Calculated properties

We ran DFT-PBE on intermetallic SrRh [#221] and found that its formation enthalpy is 0.01 eV per atom.
We ran r2SCAN+rVV10 on the potassium lithium fluoride KLiF2 [#122] and found that its formation enthalpy is -3.03 eV per atom.
We ran DFT-r2SCAN on Na2TiMoO6 [R3] and found that its formation enthalpy is -2.51 eV per atom.
We ran DFT-r2SCAN on intermetallic Ni9In5 [#187] and found that its formation enthalpy is -0.11 eV per atom.
When the thallium neodymium sulfide TlNdS2 [#166] is calculated with DFT-r2SCAN, the formation enthalpy is -1.69 eV per atom.
We ran DFT-r2SCAN on Al4CO4 [#36] and found that its formation enthalpy is -2.51 eV per atom. Experimentally, it has a formation enthalpy of -2303 kJ/mol (powder, 298.15 K, vapour pressure measurements).
When the lutetium aluminum oxide LuAlO3 [#63] is calculated with DFT-r2SCAN, the formation enthalpy is -3.51 eV per atom.
We ran DFT-r2SCAN on the rhodium palladium indium silicide Rh3Pd3In2Si [#189] and found that its formation enthalpy is -0.49 eV per atom.